DFT results

- Co2AlSi in Fm-3m, +1.6% (110) biaxial strain, out-of-plane dimension fixed: HISS mean density of states in a window of roughly ±0.2 eV centred on EF 0.193 states/eV per atom, spin polarisation near the Fermi level 13.51 %, maximum local spin moment 1.003 μB, elastic strain energy 8.448 meV/atom, average in-plane normal stress (+ tensile, − compressive) 7.671 GPa
- Nb4GaSi in I422: LDA mean density of states in a window of roughly ±0.2 eV centred on EF 0.683 states/eV per atom
- MgMn3Se2Te2 in P3m1, at p = 8 GPa: PBEsol mean density of states in a window of roughly ±0.2 eV centred on EF 0.526 states/eV per atom, spin polarisation near the Fermi level -5.51 %, maximum local spin moment 3.121 μB
- TiAs in P4/nmm: HISS mean density of states in a window of roughly ±0.2 eV centred on EF 0.495 states/eV per atom, avg. Fermi velocity vF 5.231 10⁵ m/s
- WNi4 in I4/mmm, in the WRh4 lattice: LDA mean density of states in a window of roughly ±0.2 eV centred on EF 1.699 states/eV per atom, spin polarisation near the Fermi level -48.26 %, maximum local spin moment 0.534 μB
- CoSi in Immm: PBEsol mean density of states in a window of roughly ±0.2 eV centred on EF 0.567 states/eV per atom, avg. Fermi velocity vF 2.872 10⁵ m/s
- PtCuS2 in Pmna: WC mean density of states in a window of roughly ±0.2 eV centred on EF 0.312 states/eV per atom
- ordered Hf0.25Ti0.75C in Cmmm: PBEsol mean density of states in a window of roughly ±0.2 eV centred on EF 0.149 states/eV per atom, Voigt–Reuss–Hill shear modulus 185.6 GPa, VRH Young's modulus 449.6 GPa, ν_VRH 0.211, isotropic aggregate VP 8.325 km s⁻¹, shear sound speed (polycrystalline) 5.038 km s⁻¹
- TiMoCAs in P-6m2: SCAN mean density of states in a window of roughly ±0.2 eV centred on EF 0.379 states/eV per atom
- FeAl in Imma: r2SCAN mean density of states in a window of roughly ±0.2 eV centred on EF 0.550 states/eV per atom, avg. Fermi velocity vF 3.984 10⁵ m/s, spin polarisation near the Fermi level -52.25 %, maximum local spin moment 2.416 μB; vs lab value: FeAl (Pm-3m): ordered moment = 0 μB (for Fe)
- VRu2Hg in Fm-3m, at p = 10 GPa: HSE06 mean density of states in a window of roughly ±0.2 eV centred on EF 0.943 states/eV per atom, avg. Fermi velocity vF 3.113 10⁵ m/s
- TiIrCoAl in F-43m, in the HfIrCoAl lattice: PBEsol mean density of states in a window of roughly ±0.2 eV centred on EF 0.368 states/eV per atom, avg. Fermi velocity vF 3.474 10⁵ m/s, spin polarisation near the Fermi level 91.28 %, maximum local spin moment 1.025 μB